Calculated properties

| Formula | Symmetry | System | Method | Remark | Result | lab value |
|---|---|---|---|---|---|---|
| Sr4CdHgAs4 | Cm | - | r²SCAN+D4+SOC | doubtful: it includes the strain energy of another functional's geometry | excess enthalpy over a mechanical mixture of Cmc21 Sr2CdAs2 and Cmc21 Sr2HgAs2 0.122 meV per atom | - |
| HgCd4SeTe4 | R3m | - | PET-OMAD-S+D3(BJ) (machine-learned potential) | - | wavenumber of the lowest-lying optical phonon at the Brillouin zone centre (negative if imaginary) 13.34 1/cm | - |
| L12 Pd3Sn | - | - | PBEsol | - | wavenumber of the lowest-lying optical phonon at the Brillouin zone centre (negative if imaginary) 114.5 1/cm | - |
| stannic oxide | Cc | - | MACE-MPA-0+D3(BJ) (machine-learned potential) | - | mean atomic volume 21.7 Å³/atom | SnO2 (P42/mnm): volume = 11.97 Å³/atom (diffraction) |
| Sc3Ni2Zn | P4/mmm | +2.4% (100) biaxial strain, out-of-plane dimension fixed | WC | - | density of states within about 0.2 eV of the Fermi energy 0.712 states/eV per atom | - |
| MoPt2Ni | P4/mmm | - | PBEsol | doubtful: differences from other cells or methods may come from unequal k-meshes, smearings or other settings | G_Hill 135.2 GPa; Hill-averaged Young's modulus 348.3 GPa; C11 510.2 GPa; C12 126.0 GPa; C13 201.7 GPa; C33 391.4 GPa | - |
| Ga4PSb3 | Cm | -2.4% (001) biaxial strain, out-of-plane dimension fixed | HSE06 | - | energy relative to the unstrained structure 14.40 meV per atom; average in-plane stress (tensile positive) -3.809 GPa | - |
| TaIrRhAl | I-4m2 | - | HSE06 | - | calculated electronic band gap 0.00 eV | - |